Compound, Space group, Functional, Formation energy [eV/atom], expt.
orthorhombic AlO(OH), Pmn2₁, r²SCAN0, -2.53, "Al2O3(H2O) (boehmite, Cmcm): formation enthalpy = -471 kcal/mol (298 K)"
scheelite-type SrMoO4, I41/a, HSEsol, -2.62, formation enthalpy = -1561.1 kJ/mol (298 K)
B31 RhGe, -, optB88-vdW, -0.50, "formation enthalpy = -110 kJ/mol, or -0.59 eV per atom (by direct synthesis calorimetry)"
tetragonal K₃NaSn₃Se₈, P4/nbm, vdW-DF3-opt2, -0.77, -
orthorhombic InI, Cmcm, "PET-MAD (a learned potential that was trained on r²SCAN), at its own relaxed structure and not DFT's", -0.55, formation enthalpy = -116.4 kJ/mol (298 K)
rhombohedral LaAlO₃, -, vdW-DF3-opt2, -3.57, formation enthalpy = -3588 kJ/mol for La2Al2O6 (298 K)
cubic ScNi, Pm3̄m, optB88-vdW, -0.58, "formation enthalpy = -89.3 kJ/mol (give or take 0.024, by direct synthesis calorimetry)"
wurtzite BeO, P6₃mc, DFT (LDA), -3.09, formation enthalpy = -143.1 kcal/mol (298 K)